Computed values

Task: estimate the r²SCAN result for Sr2ZnS2F2 (P-4m2).
Answer: volume 19.1 Å³/atom

Task: estimate the LDA result for LaAg2Al2 (I4/mmm) (+1% uniaxial strain parallel to [110]).
Answer: volume 20.4 Å³/atom

Task: estimate the HSE06 result for NaIrSe2 (R-3m).
Answer: volume 20.5 Å³/atom

Q: What does BEEF-vdW give for TiW3 (C2/m)?
A: The volume is 16.1 Å³/atom.

Q: What does HISS give for ordered Mg0.2Hg0.6Zn0.2Te (R3m) (external pressure of 3 GPa)?
A: The volume is 31.3 Å³/atom.

Q: What does HISS give for Co2Al2Si (P-3m1) (-1% uniaxial strain parallel to [0001])?
A: The volume is 12.2 Å³/atom.

Q: What does r²SCAN give for FeNi2Te4 (C2/m) (biaxial ε∥ = +1%, (001) plane)?
A: The volume is 20.2 Å³/atom.

Measurements on Au5Sn (R32) find a volume of 17.88 Å³/atom (diffraction).
Task: estimate the PBEsol result for Au5Sn (R32).
Answer: volume 17.9 Å³/atom